{"formula": "Ba2CuO2Cl", "sg": "R-3m", "xc": "PBEsol", "lattice constant a [Å]": 4.232, "lattice constant c [Å]": 28.12, "density [g/cm³]": 4.633, "mean distance to the nearest neighbour [Å]": 2.290, "experimental value": "a = 4.264, c = 28.57 Å (diffraction)"}